Experiment gives Sb2Te3 (R-3m) a = 4.258, c = 30.516 Å (tellurantimony).
Task: estimate the r2SCAN+D3(BJ) result for rhombohedral antimony(III) telluride.
Answer: lattice constant a 4.282 Å

Q: What does DFT-PBEsol give for a neutral Se vacancy (next to 2 Sn and 1 Ti) in a sheet of ZrTiSnSe6 (27-atom cell)?
A: The height between the outermost atoms is 3.555 Å, the mean outward shift of the defect site's first shell of neighbours is 0.112 Å and the largest shift of a host atom is 0.475 Å.

Task: estimate the PBE+D3(BJ) result for the point defect Bi_Te (next to 3 Nb) in NbWS₂Te₂ [P3m1] (25% Bi-doped) (remark: doubtful).
Answer: density of states within about 0.4 eV of the Fermi level 0.414 states/eV per atom

Q: What does DFT-r2SCAN give for a thin (001)-oriented layer of platinum (approximately 10 Å thick)?
A: The work function is 5.69 eV.

Task: estimate the DFT (LDA) result for the neutral point defect V_Te in a sheet of gallium telluride (with +2.4% equibiaxial in-plane strain applied to a 36-atom cell) (remark: doubtful).
Answer: electron affinity 4.68 eV

Q: What does DFT-r2SCAN give for the (110) surface of SrCaN [P2/m] (12.6 Å film)?
A: The density of states within about 0.2 eV of the Fermi level is 0.338 states/eV per atom.

Task: estimate the DFT-PBE result for HfZrGeSi3N8 [Pm] (remark: doubtful).
Answer: hole mass (harmonic mean over directions) 1.439 m_e

Task: estimate the r2SCAN+rVV10 result for NbMoS4 [Cm].
Answer: density of states within about 0.4 eV of the Fermi level 0.478 states/eV per atom

In the lab, the (110) surface of AlSb (F-43m) shows an electron affinity of 3.65 eV (single crystal, (110) face, photoelectric threshold minus gap).
Task: estimate the PBE+D4 result for the (110) surface of AlSb [F-43m] (4.4 Å film).
Answer: electron affinity 3.83 eV

Task: estimate the GFN1-xTB (tight binding) result for Co₃NiSi₈ [Pm3̄m].
Answer: shear modulus (Hill average) 35.14 GPa, Young's modulus (Hill average) 97.55 GPa and energy of mixing from NiSi2 and CoSi2 in the Fm-3m structure -7.524 meV/atom

Task: estimate the DFT-PBEsol result for a (101)-oriented RuSn₂ surface [I4/mcm] (film 10.6 angstroms in thickness).
Answer: surface energy 1.13 J/m²

Task: estimate the HSE06@PBE result for a (111)-oriented cubic magnesium germanide surface (film 11.1 angstroms in thickness).
Answer: electron affinity 2.57 eV

Task: estimate the MACE-MPA-0 (machine-learned potential) result for Ti2IrNiSi2 [Pmn21].
Answer: bulk modulus 179 GPa

Experimentally, MgO (Fm-3m) has a band gap of 7.7 eV (direct, optical).
Task: estimate the GW (G0W0 from PBEsol) result for rock salt magnesium oxide.
Answer: theoretical band gap 6.93 eV

Q: What does DFT-PBEsol give for a (100)-oriented ordered Ta₀.₅Nb₀.₅As₀.₅P₀.₅ surface [Imm2] (film 10.1 angstroms in thickness)?
A: The work function is 4.75 eV.

In experiments on HInO2 (Pmn21), the volume is 9.80 Å³/atom (diffraction).
Task: estimate the DFT-PBEsol result for HInO₂ [Pmn2₁].
Answer: volume 9.9 Å³ per atom